{"compound": "ordered Ge0.75Si0.25", "space_group": "P3m1, No. 156", "system": "-1.2% (0001) biaxial strain", "method": "Tersoff (force field)", "V/N [Å^3/atom]": 21.5}
{"compound": "ordered Ga0.75Al0.25As0.75Sb0.25", "space_group": "Cm, No. 8", "system": "under uniaxial strain of -1.6% in the [001] direction", "method": "HSE06@PBE", "theoretical band-gap energy [eV]": 1.13}
{"compound": "WSiC2", "space_group": "P6_3mc, No. 186", "system": "under uniaxial strain of +3% in the [11-20] direction", "method": "DFT (LDA)", "theoretical band-gap energy [eV]": 0.00}
{"compound": "Ag5Pb2O6", "space_group": "P-31m, No. 162", "system": "+2.25% shear, axes [0001] and [11-20]", "method": "DFT-r2SCAN", "density of states N(E) averaged over approximately EF ± 0.4 eV [states/eV per atom]": 0.097, "total energy per atom referenced to zero strain [meV per atom]": 0.234, "shear component of the stress tensor [GPa]": 0.200}
{"compound": "paraelectric LiNbO3", "space_group": "R-3c", "method": "DFT-PBEsol", "remark": "doubtful: it includes the strain energy of another functional's geometry", "formation energy [eV atom⁻¹]": -2.61, "measured": "LiNbO3 (rhombohedral, R3c): formation enthalpy -1342 kJ/mol (powder, 298 K, oxide melt solution calorimetry with thermochemical cycle)"}
{"compound": "PtNi3Si4", "space_group": "Pm, No. 6", "system": "-0.75% (001) biaxial strain", "method": "DFT-r2SCAN", "longest Pt–neighbour distance in the first coordination sphere [angstrom]": 2.788, "out-of-plane strain ε⊥ for the (001) orientation [%]": 0.695}
{"compound": "GaSnO2", "space_group": "R-3m, No. 166", "system": "pressurized to 7.5 GPa", "method": "DFT-PBE", "V/N [Å^3/atom]": 12.6}
{"compound": "LiNbO3-type MgSiO3", "method": "DFT-PBE", "remark": "without LO-TO splitting", "top zone-centre optical mode [cm-1]": 809, "measured": "MgSiO3 (R-3): highest zone-centre phonon 802 cm⁻¹ (powder, 293 K, Raman spectroscopy)"}
{"compound": "AgTaO3", "space_group": "Pm-3m", "method": "DFT-PBEsol", "remark": "without LO-TO splitting", "top zone-centre optical mode [cm-1]": 563}
{"compound": "Na2Co5Si4O14", "space_group": "P-1, No. 2", "method": "PBE+U", "formation energy [eV atom⁻¹]": -2.33}
{"compound": "ordered Zr0.5Ti0.5O2", "space_group": "I-4m2, No. 119", "system": "+1% (001) biaxial strain", "method": "PET-OMat-S+D3(BJ) (machine-learned potential)", "total energy per atom referenced to zero strain [meV per atom]": 2.172, "mean in-plane stress (negative in compression) [GPa]": 2.686}
{"compound": "NaS", "space_group": "P63/mmc", "method": "TPSS", "density of states N(E) averaged over approximately EF ± 0.2 eV [states/eV per atom]": 1.994, "average electron speed at the Fermi level [10⁵ m/s]": 1.237}
{"compound": "ordered KTa0.5Nb0.5O3", "space_group": "Fm-3m, No. 225", "method": "DFT-PBEsol", "V/N [Å^3/atom]": 12.7}
{"compound": "PbHg3Se2Te2", "space_group": "Pm", "method": "SCAN", "remark": "doubtful: it includes the strain energy of another functional's geometry", "formation energy [eV atom⁻¹]": -0.19}
{"compound": "Ca2TaSnO6", "space_group": "P4/mmm, No. 123", "method": "MACE-MPA-0 (machine-learned potential)", "V/N [Å^3/atom]": 13.5}
{"compound": "PbHgI4", "space_group": "R-3m", "method": "r²SCAN+rVV10", "directionally averaged hole effective mass (harmonic mean) [mₑ]": 0.892}
{"compound": "NiS", "space_group": "Cmc2_1, No. 36", "system": "using the MnS cell parameters", "method": "DFT-PBEsol", "density of states N(E) averaged over approximately EF ± 0.4 eV [states/eV per atom]": 1.346}
{"compound": "Ta3Al", "space_group": "Pm-3n, No. 223", "method": "DFT-r2SCAN", "density of states N(E) averaged over approximately EF ± 0.2 eV [states/eV per atom]": 1.259}
{"compound": "ZnCuRh4O8", "space_group": "F-43m, No. 216", "system": "-1.2% (111) biaxial strain", "method": "DFT-PBE", "remark": "doubtful", "out-of-plane strain ε⊥ for the (111) orientation [%]": 1.314}
{"compound": "AlTaO4", "space_group": "I-4m2, No. 119", "method": "RPBE", "remark": "doubtful: it includes the strain energy of another functional's geometry", "formation energy [eV atom⁻¹]": -2.72}
{"compound": "W2MoReS8", "space_group": "Pm, No. 6", "method": "PBE+D3(BJ)", "density of states N(E) averaged over approximately EF ± 0.4 eV [states/eV per atom]": 0.319}
{"compound": "ordered Mg0.4Zn0.6O", "space_group": "R3m, No. 160", "system": "-1.5% (11-20) biaxial strain", "method": "DFT-PBEsol", "V/N [Å^3/atom]": 11.7}
{"compound": "InGa2AlO6", "space_group": "R3", "method": "DFT (LDA)", "remark": "without LO-TO splitting", "top zone-centre optical mode [cm-1]": 683}
{"compound": "In3Sb3Se4Te5", "space_group": "Cm, No. 8", "method": "PET-OMat-S+D3(BJ) (machine-learned potential)", "remark": "without LO-TO splitting", "top zone-centre optical mode [cm-1]": 180}